ordered InSb0.25As0.75 in P-43m
functional: PET-OMat-S (machine-learned potential)
bulk modulus: 45 GPa

Si3C2Ge in Imm2, (100) surface, 9.7 Å film
functional: PBE+D3(BJ)
calculated band gap: 0.55 eV

Tl2VCS in P-6m2, Pb substituting for Tl, 25% Pb
functional: PBE
density of states within about 0.4 eV of the Fermi level: 0.502 states/eV per atom
spin polarisation near the Fermi level: 47.67 %
net spin moment of the cell: 1.663 μB
largest spin moment on one atom: 0.890 μB

TiWO5 in Pmn2_1, (100)-oriented surface, 3.8 Å film
functional: vdW-DF-C09
calculated smallest direct gap: 2.615 eV

SnSi5C6 in P31m, Ge at the Si position (Ge_Si) (site 2 of 2), 1 in 15
functional: AM05
remark: doubtful: it includes the strain energy of another functional's geometry
substitution energy: 1.18 eV

ordered W0.5Mo0.5Se1.25Te0.75 in P3m1, Cl at the Se position (Cl_Se) (site 4 of 5), 1 in 15
functional: rev-vdW-DF2
lattice constant a: 3.385 Å
lattice constant c: 26.84 Å
mean distance from the doped site to its 3 nearest neighbours: 2.556 Å
change in volume per atom: -0.337 %

MoWCo4 in F-43m, neutral Mo-on-Co antisite, 24-atom cell
functional: PBEsol
density of states within about 0.4 eV of the Fermi level: 1.482 states/eV per atom

Ga8Te2SeS5 in P3m1
functional: PBE+D3(BJ)
remark: doubtful: the cell and its end members may not have kept one structure
energy of mixing from Ga4TeSe3 and Ga4TeS3 in the P3m1 structure: 2.786 meV/atom

ordered W0.5Mo1.5N in Imm2, (100)-oriented surface, 8.4 Å film
functional: r2SCAN+rVV10
remark: doubtful
density of states within about 0.2 eV of the Fermi level: 0.549 states/eV per atom

Sc3GaBAl3N8 in Pm
functional: WC
hole mass (harmonic mean over directions): 1.602 m_e

ordered In0.5Ga0.5S0.25Te0.75 in P3m1, Mg at the In position (Mg_In) (next to 1 In and 3 S), 12.5% Mg
functional: PBEsol+D3
remark: doubtful
net spin moment of the cell: 0.000 μB
largest spin moment on one atom: 0.000 μB

SnPtTeSSe2, freestanding sheet
functional: PBEsol
lattice constant a: 3.783 Å
lattice constant b: 6.544 Å
mean distance to the nearest neighbour: 2.510 Å
height between the outermost atoms: 3.022 Å
mean distance from Pt to its 6 nearest neighbours: 2.540 Å

CaIn2 in P6_3/mmc, (11-20)-oriented surface, 9.7 Å film
functional: r2SCAN
remark: doubtful
density of states within about 0.2 eV of the Fermi level: 0.530 states/eV per atom

CrB-type CaSi in Cmcm, (100) surface, 4.5 Å film
functional: LDA
work function: 2.91 eV

Be2Cd2HgTe5 in R3m
functional: PBE+D3(BJ)
calculated smallest direct gap: 0.887 eV

Al3Ga3As2Sb4 in C222
functional: LDA
mean electron mass: 0.06 electron masses

Al2AsP in P3m1, neutral Al vacancy (next to 3 As and 1 P), 36-atom cell, from the pure elements
functional: PBE+D3(BJ)
remark: doubtful: it includes the strain energy of another functional's geometry
defect formation energy: 4.18 eV

TiAl in P-6m2, (11-20)-oriented surface, 10.0 Å film
functional: PBEsol
calculated band gap: 0.00 eV
experiment: bulk TiAl (P4/mmm): band gap = 0 eV (metallic, no gap)

TaMoN2 in P-3m1, (10-10)-oriented surface, 7.5 Å film
functional: PBEsol
mean distance to the nearest neighbour: 2.121 Å
distance between the film's outermost nuclei: 6.223 Å
shortest distance between two atoms: 2.087 Å

Pb3CdS4 in R-3m, (11-20) surface, 4.1 Å film
functional: PBE
electron affinity: 2.91 eV

MoVS4 in P-6m2, Sb at the S position (Sb_S) (next to 3 Mo), 1 in 16
functional: vdW-DF2
density of states within about 0.4 eV of the Fermi level: 0.464 states/eV per atom
spin polarisation near the Fermi level: -16.87 %
net spin moment of the cell: 2.263 μB
largest spin moment on one atom: 0.632 μB

TaAsCl in R3m, sheet, 1 layer
functional: PBE+D3(BJ)
remark: doubtful
work function: 4.97 eV

NiAs-type MgTe in P6_3/mmc, (10-10)-oriented surface, 11.0 Å film
functional: PBE
surface energy: 0.40 J/m²

LiCoOSe in R3m, (11-20) surface, 4.7 Å film
functional: PBEsol
ionization potential: 4.35 eV

HfTiMo2Si4 in C2/m, (100) surface, 6.3 Å film
functional: r2SCAN
work function: 3.93 eV

W2MoS6 in P1, vanadium at the Mo position, 1 in 4
functional: PBE+D3(BJ)
lattice constant a: 3.161 Å
lattice constant b: 6.209 Å
lattice constant c: 8.368 Å
mean distance from the doped site to its 6 nearest neighbours: 2.349 Å
change in volume per atom: -1.230 %

CaO, (001)-oriented surface, 4.8 Å film
functional: HSE06@PBE
ionization potential: 5.18 eV

MgZn5O6 in P3m1, neutral Mg-on-Zn antisite (site 5 of 5), 36-atom cell, from the pure elements
functional: r2SCAN
defect formation energy: -2.55 eV

TaMo2 in Fmmm, (110)-oriented surface, 6.6 Å film
functional: PBE
work function: 3.93 eV

WMoTe4 in Cm
functional: r2SCAN
remark: doubtful: it includes the strain energy of another functional's geometry
energy of formation: -0.16 eV per atom

FeCo3Ni4B4 in Amm2
functional: PBEsol
net moment: 0.35 μB per atom

RuPd2NiGe2 in P4/nmm
functional: PBE
energy of formation: -0.24 eV per atom